First-principles data

Cs₂SrH₄ [I4/mmm]
functional: HSE
computed lowest direct bandgap: 3.865 eV

ordered GeS₀.₅Se₀.₅ [I4₁/amd], at 2 GPa
functional: PET-MAD-S 1.6 (machine-learned potential)
remark: without LO-TO splitting
highest optical phonon frequency at Γ: 186 1/cm

NaLi₂YP₂ [P3̄m1]
functional: HSE
computed lowest direct bandgap: 2.102 eV
hole eff. mass (directional harmonic avg.): 0.314 m0

Ga₂AlNP₂ [Imm2], -2% biaxial strain in the (001) plane
functional: PET-OMAD-S+D3(BJ) (machine-learned potential)
strain energy per atom: 6.123 meV per atom
average in-plane stress (σxx + σyy)/2 (tensile > 0): -3.007 GPa

ordered SnS₁.₅Se₀.₅ [Ima2]
functional: HSE
computed Eg: 1.61 eV

TiNbTa₄C₆ [C2/m]
functional: TM
volume: 10.9 Å3/atom

L12-ordered PtFe₃
functional: TPSS
near-Fermi-level density of states (DOS, window half-width ≈ 0.4 eV): 1.067 states/eV per atom
spin polarisation of the electronic states near the Fermi level: -59.14 %
highest spin moment of any atom: 2.748 μB
observed: ordered moment 2.7 μB (for Fe)

ordered Mg₀.₅Cd₀.₅S [R3m], +1.5% biaxial strain in the (0001) plane, other dimensions held
functional: WC
computed Eg: 1.69 eV

Al2PSb [R3m], on the lattice of Ga2PSb
functional: HSE
computed lowest direct bandgap: 1.254 eV

potassium azide [R3̄m]
functional: MS2
computed lowest direct bandgap: 4.669 eV

titanium disulfide [C2/m]
functional: r²SCAN
remark: without LO-TO splitting
highest optical phonon frequency at Γ: 416 1/cm

PdFe₈ [I4/mmm]
functional: HSE
near-Fermi-level density of states (DOS, window half-width ≈ 0.2 eV): 0.444 states/eV per atom
spin polarisation of the electronic states near the Fermi level: -41.98 %
highest spin moment of any atom: 3.180 μB